DFT results

HfO2 (P42/nmc), -2% uniaxial strain along [001]; PBE0@PBE; theoretical VBM–CBM gap: 7.07 eV; vs measured: HfO2 (phase not stated): band gap 6.0 eV (gate dielectric)
B20 RuGe (P213), +1% biaxial strain in the (111) plane; PBE; strain energy per atom: 2.828 meV per atom; mean in-plane stress (negative in compression): 3.456 GPa
Ge2Si4W3 (#42), -1.2% uniaxial strain along [010]; PBEsol; lattice parameter a: 4.589 Å; b-axis length: 13.59 Å; cell length c: 7.966 Å; density: 10.82 g/cc; average nearest-neighbor distance: 2.597 Å; shortest W–neighbor distance in the first coordination shell: 2.573 Å
AgPtRu2 (#156); MS2; mean density of states in a window of roughly ±0.4 eV centred on EF: 0.698 states/eV per atom
ordered GaP0.25Sb0.5As0.25 (#6); PBEsol+D3(BJ) (remark: doubtful: the gap is so narrow that the bands may be inverted); electron effective mass: 0.03 m_e
CuO2Zn (#187); r²SCAN (remark: doubtful); total magnetic moment per atom: 0.25 μB per atom
Sn3GeS8 (P2/m); PBE+D3(BJ); E_f: -0.47 eV per atom
Ba3O9Sn2Zr (#123), -1.2% biaxial strain in the (001) plane; PBE; static dielectric constant: 30.2
Li4AuCuSb2 (R3m), +1% biaxial strain in the (0001) plane; optB88-vdW; theoretical VBM–CBM gap: 0.00 eV
cubic double perovskite CrO6ReSr2, +3% biaxial strain in the (111) plane, other dimensions held; PBE (remark: doubtful); total magnetic moment per atom: 0.10 μB per atom; vs measured: CrO6ReSr2 (Fm-3m): saturation moment per atom 0.129 μB (film, magnetometry)
rock-salt NZr, +2.25% uniaxial strain along [001]; PBEsol; frequency of the lowest Γ-point optical mode (negative values denote imaginary frequencies): 440.4 cm^-1
Ag2CrF7Mn (#74); r²SCAN; maximum local spin moment: 4.590 Bohr magnetons
InSbSe2Te (#160), -1% biaxial strain in the (0001) plane; HSE06@PBE (remark: doubtful: the step to a band edge, which was taken from another method's bands, may not hold here); theoretical direct band gap: 0.468 eV
CoLa2O6Sn (#123), at 9 GPa; PBEsol; theoretical VBM–CBM gap: 0.00 eV
Na3LiV2O7 (C2221); PBE+U; lattice parameter a: 5.779 Å; b-axis length: 9.750 Å; cell length c: 12.82 Å
Mg3Ag13 (P4mm); revPBE+D3(BJ); mean density of states in a window of roughly ±0.4 eV centred on EF: 0.261 states/eV per atom